{"formula": "V8CrW3", "sg": "C2/m", "xc": "GGA-PBEsol", "average volume per atom [Å³/atom]": 14}
{"formula": "PtCuAl2", "sg": "P-6m2, hexagonal", "xc": "HSE06", "average volume per atom [Å³/atom]": 14}
{"formula": "Sr2As2O2Te2Se", "sg": "C2/m, monoclinic", "xc": "GGA-PBEsol", "average volume per atom [Å³/atom]": 23}
{"formula": "Sn2SiC", "sg": "P3m1, trigonal", "xc": "HSE06", "average volume per atom [Å³/atom]": 20}
{"formula": "SrCd2Sn2", "sg": "I4/mmm", "xc": "MACE-MPA-0 (machine-learned potential)", "average volume per atom [Å³/atom]": 29}
{"formula": "eta-Ti3N2", "case": "20 GPa", "xc": "MACE-MPA-0 (machine-learned potential)", "average volume per atom [Å³/atom]": 10}
{"formula": "CuAuO2", "sg": "R-3m, rhombohedral", "xc": "GGA-PBEsol", "average volume per atom [Å³/atom]": 14}
{"formula": "ScZrRh2", "sg": "Fm-3m, cubic", "xc": "mBEEF", "average volume per atom [Å³/atom]": 17}
{"formula": "SiS2", "sg": "Pnnm, orthorhombic", "xc": "optB88-vdW", "average volume per atom [Å³/atom]": 18, "experiment": "SiS2 (I-42d): volume = 21.34 Å³/atom (diffraction)"}
{"formula": "In2Al5P3Bi4", "sg": "R3m, rhombohedral", "xc": "r²SCAN50", "average volume per atom [Å³/atom]": 27}
{"formula": "In2GaAlSb4", "sg": "Pm", "xc": "r²SCAN", "average volume per atom [Å³/atom]": 32}
{"formula": "Zn2Hg2SSe2Te", "sg": "Pmm2, orthorhombic", "xc": "LDA", "average volume per atom [Å³/atom]": 25}
{"formula": "Hf3Ni2Ga", "sg": "P4/mmm, tetragonal", "xc": "GGA-PBEsol", "average volume per atom [Å³/atom]": 16}
{"formula": "YHfPtPd", "sg": "F-43m, cubic", "xc": "r²SCAN", "average volume per atom [Å³/atom]": 20}
{"formula": "Fr2Mn2BrCl5", "sg": "Amm2, orthorhombic", "case": "ε_[100] = +1.6%, uniaxial", "xc": "HSE06", "remark": "not the ground state", "average volume per atom [Å³/atom]": 32}
{"formula": "La2O3", "sg": "R-3c", "xc": "AM05", "average volume per atom [Å³/atom]": 17, "experiment": "La2O3 (Ia-3): volume = 18.62 Å³/atom (diffraction)"}
{"formula": "SrAu3", "sg": "R-3m, rhombohedral", "xc": "vdW-DF-cx", "average volume per atom [Å³/atom]": 24}
{"formula": "CaTaN2", "sg": "R-3m, rhombohedral", "xc": "PET-MAD-S 1.6 (machine-learned potential)", "average volume per atom [Å³/atom]": 12}
{"formula": "Hg3SSe2", "sg": "C2/c, monoclinic", "xc": "PET-OMat-S (machine-learned potential)", "average volume per atom [Å³/atom]": 31}
{"formula": "TiRhCuGa", "sg": "F-43m, cubic", "case": "-2.4% isotropic strain within the (111) plane", "xc": "r²SCAN", "average volume per atom [Å³/atom]": 13}
{"formula": "PbSnSSe", "sg": "P2/m", "case": "-1.6% biaxial strain in the (010) plane", "xc": "GGA-PBEsol", "average volume per atom [Å³/atom]": 25}
{"formula": "IF3", "sg": "Cmc21", "case": "at 1 GPa", "xc": "PET-MAD-S 1.6+D3(BJ) (machine-learned potential)", "remark": "doubtful: this method may have relaxed the cell to another structure than the given one", "average volume per atom [Å³/atom]": 16}
{"formula": "MgTi2CSn", "sg": "P4/mmm, tetragonal", "xc": "SevenNet-0 (machine-learned potential)", "average volume per atom [Å³/atom]": 16}
{"formula": "MgZnPtO4", "sg": "Imma, orthorhombic", "xc": "mBEEF", "average volume per atom [Å³/atom]": 11}